Crystal & Space group & Case & Method & Remark & Result & experimental value \\
\hline
ScPdGa₄ & P2₁/m, No. 11 & Zn_Ga defect (5-fold site), substitution level 1/16 & GGA-PBEsol & - & density of states within about 0.4 eV of the Fermi level 0.307 states/eV per atom & - \\
Fr2MoAgBr6 & Fm-3m & Rb substituting for Fr, 1 in 8 & GGA-PBEsol & - & substitution energy 0.1 eV & - \\
BaAgSbSe3 & P21/m & (010) surface, 4.2 Å film & HISS+SOC & - & ionization potential 5.2 eV & - \\
Fe2Pd7 & Fmmm & - & GGA-PBEsol & - & lowest optical phonon at the zone centre (negative if imaginary) 108.8 cm⁻¹ & - \\
YPd₄P₂ & P4₂/mnm, No. 136 & neutral V_Pd defect, 28-atom supercell & r²SCAN+rVV10 & - & density of states within about 0.4 eV of the Fermi level 0.563 states/eV per atom & - \\
AlZn5SeTe5 & Aem2 & middle pair & GGA-PBEsol & doubtful & interaction energy of the pair (negative for attraction) 0.065 eV & - \\
ZrNb₃N₄ & P-6m2, No. 187 & P_N defect (next to 6 Nb), substitution level 1/16 & GGA-PBEsol & - & substitution energy 3.3 eV & - \\
SnSi₄Ge₄C & Cm, No. 8 & - & mBEEF & - & calculated band gap 0.0 eV & - \\
ordered Ti₅Ge₁.₅Si₁.₅ & P-62m, No. 189 & - & GGA-PBEsol & - & density of states within about 0.4 eV of the Fermi level 0.718 states/eV per atom & - \\
lutetium orthoniobate & P2/c, No. 13 & - & HSE06@PBE & - & calculated band gap 5.5 eV & - \\
Ti2Ni-type Hf₂Rh & - & - & vdW-DF-cx & doubtful: it includes the strain energy of another functional's geometry & formation energy -0.6 eV per atom & formation enthalpy -201 kJ/mol (give or take 0.016) \\
In₂Al₄P₃Sb₃ & P3m1, No. 156 & - & DFT-LDA & - & bulk modulus 61 GPa & - \\
Ga₃BAs₄ & P3m1, No. 156 & neutral Hᵢ defect, 32-atom supercell & r2SCAN meta-GGA & - & density of states within about 0.4 eV of the Fermi level 0.087 states/eV per atom & - \\
SrCuTaS₄ & P2₁/m, No. 11 & - & r²SCAN+D3(BJ)-ATM+SOC & - & calculated band gap 2.2 eV & - \\
BiScTe3 & R3m & sheet, 1 layer & LDA+SOC & doubtful: the gap is so narrow that the bands may be crossed or inverted & calculated band gap 0.0 eV & - \\
Mg₃CuAl₃Ge₂ & P31m, No. 157 & Ni_Ge defect, substitution level 1/6 & GGA-PBEsol & - & substitution energy -0.3 eV & - \\
C3A & I4/mmm, No. 139 & - & GGA-PBEsol & - & lowest optical phonon at the zone centre (negative if imaginary) 124.5 cm⁻¹ & - \\
ordered Sn₀.₅Ge₀.₅S₀.₇₅Se₁.₂₅ & Pm, No. 6 & 2D form, 1-layer & r²SCAN+D3(BJ) & doubtful & electron affinity 5.7 eV & - \\
Au₇Cu₂ & P-31m, No. 162 & Pd_Au defect (next to 6 Au and 6 Cu), substitution level 1/21 & r2SCAN meta-GGA & doubtful & density of states within about 0.4 eV of the Fermi level 0.240 states/eV per atom & - \\
ordered Sn₀.₁₂₅Ge₀.₁₂₅Si₀.₇₅ & Pmm2, No. 25 & In_Ge defect, substitution level 1/4 & BEEF-vdW & doubtful & substitution energy 1.1 eV & - \\
Zr₂Fe₃Ni & R-3m, No. 166 & neutral Fe_Zr defect, 24-atom supercell & GGA-PBEsol & not the ground state; doubtful & net spin moment of the cell 18.67 μB & - \\
NiAu₅ & C2/m, No. 12 & (100) facet, thickness t = 8.7 Å & r2SCAN meta-GGA & - & mean distance to the nearest neighbour 2.675 Å; distance between the film's outermost nuclei 7.176 Å; shortest distance between two atoms 2.625 Å & - \\
YbPdZn & - & (001) slab, film thickness ~8 Å & rev-vdW-DF2 & 4f levels left out & calculated band gap 0.0 eV & - \\
BaMgCuAs₂ & I-4m2, No. 119 & Li_Mg defect, substitution level 1/5 & BEEF-vdW & - & density of states within about 0.4 eV of the Fermi level 0.475 states/eV per atom & - \\
RbLi₂InCl₆ & R-3, No. 148 & (11-20) facet, thickness t = 12.7 Å & HSE06 hybrid DFT & - & electron affinity 3.5 eV & - \\
Cd₄SnSe₅ & I4/mmm, No. 139 & (100) facet, thickness t = 8.0 Å & EV93 & - & electron affinity 3.5 eV & - \\
CdSnSe₂ & P-1, No. 2 & neutral Hᵢ defect, 24-atom cell, chemical potentials of the pure elements & r2SCAN meta-GGA & - & formation energy 1.5 eV & - \\
MnHfAs₂O₈ & I-4m2, No. 119 & - & r²SCAN+rVV10 & not the ground state & largest spin moment on one atom 4.424 μB & - \\
Bi₄As₂S₃ & P-3m1, No. 164 & Te_As defect, substitution level 1/8 & DFT-LDA & doubtful: it includes the strain energy of another functional's geometry & substitution energy 0.1 eV & - \\
marcasite FeS2 & Pnnm & (100) surface, 6.6 Å film & GGA-PBEsol & - & work function 4.9 eV & - \\
RhSbO₄ & I4₁md, No. 109 & (110) facet, thickness t = 11.6 Å & r2SCAN meta-GGA & - & mean distance to the nearest neighbour 1.972 Å; distance between the film's outermost nuclei 11.10 Å; shortest distance between two atoms 1.928 Å & - \\
CdZn₂S₂Te & P3m1, No. 156 & - & SG4 & - & calculated smallest direct gap 0.239 eV & - \\